EuSi2 (P6/mmm): theory against experiment

### Volume
| source | value | notes |
|---|---|---|
| r2SCAN meta-GGA | 20.39 Å³/atom | calculated |
| expt. | 21.24 Å³/atom | diffraction |